Simulation summary

| Compound | Symmetry | System | experimental value | Method | Remark | Theoretical minimum vertical band gap [eV] |
|---|---|---|---|---|---|---|
| monoclinic CdHgZn2Te4 | Cm, monoclinic | - | - | DFT (PBEsol) | - | 0.160 |
| ZrS2 (zirconium disulfide) | - | atomically thin sheet | - | rSCAN | - | 1.442 |
| trigonal Mg2ZnO3 | P-3m1, trigonal | biaxially strained by -2.4% in the (0001) plane | - | HSE06@PBE | - | 5.273 |
| triclinic Sn2SiGeO8 | P1, triclinic | biaxially strained by +0.8% in the (010) plane | - | PBE0 | - | 5.008 |
| rutile tin dioxide | - | under +1.2% shear between [100] and [001] | unstrained SnO2 (P42/mnm): band gap 3.3 eV (powder, diffuse-reflectance absorption edge) | DFT (PBE) | - | 0.961 |
| rhombohedral aluminum carbide | R-3m, rhombohedral | biaxially strained by +3.6% in the (11-20) plane | - | WC | - | 1.579 |
| tetragonal BaCaZr2O6 | I-42m, tetragonal | same cell size and shape as SrCaZr2O6 | - | HSE06@PBE | - | 5.671 |
| tetragonal HfSn3O8 | P-42m, tetragonal | - | - | DFT (r2SCAN) | - | 2.480 |
| orthorhombic SnGeO4 | Cmmm, orthorhombic | at p = 7.5 GPa | - | HSE06@PBE | - | 3.214 |
| trigonal HfTiO4 (hafnium titanate) | P-3m1, trigonal | same cell size and shape as HfSiO4 | - | DFT (r2SCAN) | - | 4.760 |
| hexagonal TiSiC2 | P63mc, hexagonal | - | - | hybrid DFT (HSE06) | - | 1.885 |
| alpha-magnesium sulfate | - | uniaxially strained by -0.75% along [010] | - | DFT (PBEsol) | - | 5.709 |
| tetragonal NbOCl3 (niobium oxytrichloride) | P42/mnm, tetragonal | biaxially strained by -3.6% in the (001) plane | - | r2SCAN+D3(BJ) | - | 2.837 |
| tetragonal NaH2N | I-4, tetragonal | - | - | hybrid DFT (HSE06) | - | 3.494 |
| orthorhombic NaLaHf2O6 | Amm2, orthorhombic | - | - | HSE06@PBE | - | 5.940 |
| tetragonal Hf2ZrTiO8 | P-42m, tetragonal | - | - | hybrid DFT (HSE06) | - | 5.171 |
| tetragonal BTiN2Cl | I-4m2, tetragonal | same cell size and shape as BZrN2Cl | - | GW (G0W0 from PBE) | - | 2.105 |
| MgZnAl4O8 | Cm | +0.75% biaxial strain in the (001) plane | - | DFT (PBE) | - | 3.232 |
| cubic Li3Bi | Fm-3m | - | - | PBEsol0 | - | 2.264 |
| beta-tridymite silica | - | biaxially strained by -1.6% in the (10-10) plane | unstrained SiO2 (P42/mnm): optical gap 8.75 eV (single crystal, 290 K, optical absorption threshold) | HSE06@PBE | - | 7.193 |
| GeHf2N4 | Pm | - | - | PBEsol0 | - | 3.117 |
| orthorhombic BiSbO4 (bismuth antimonate) | Cmmm, orthorhombic | - | - | DFT (PBE) | - | 1.828 |
| CaO2 | I4/mmm | on the lattice of SrO2 | - | DFT (r2SCAN) | - | 3.333 |
| cubic scandium oxide | - | under +1.12% shear between [001] and [110] | unstrained Sc2O3 (bixbyite, Ia-3): band gap 6.3 eV | DFT (r2SCAN) | - | 4.389 |
| tetragonal InGa3N4 | P-4m2, tetragonal | biaxially strained by +2.4% in the (001) plane | InGa3N4 (alloy, P63mc): band gap 2.55 eV (film, 105 nm, 295 K, optical transmission) | HSE06@PBE | - | 1.971 |
| trigonal In3GaTeSe3 | P3m1, trigonal | biaxially strained by -1.2% in the (0001) plane | - | hybrid DFT (HSE06) | - | 0.834 |
| rhombohedral Ru4Ge3Si | R3, rhombohedral | - | - | hybrid DFT (HSE06) | doubtful: the step to a band edge, which was taken from another method's bands, may not hold here | 0.684 |
| cubic BaSrTi2O6 (BST50) | Fm-3m, cubic | - | BaSrTi2O6 (alloy, Pm-3m): smallest direct gap 3.96 eV (film, optical transmittance) | DFT (r2SCAN) | - | 2.222 |
| SnSiS2Se2 | - | sheet, -1.2% biaxial strain in its plane | - | HSE06@PBE | - | 1.429 |
| Mo3SSe5 | - | sheet | - | GFN1-xTB (tight binding) | - | 1.327 |
| rhombohedral LiRhO2 | R-3m, rhombohedral | - | - | WC | - | 1.016 |
| wurtzite AlSb | P63mc | +0.75% biaxial strain in the (0001) plane | unstrained AlSb (zincblende, F-43m): smallest direct gap 2.22 eV (298 K, electroreflectance) | AM05 | - | 0.936 |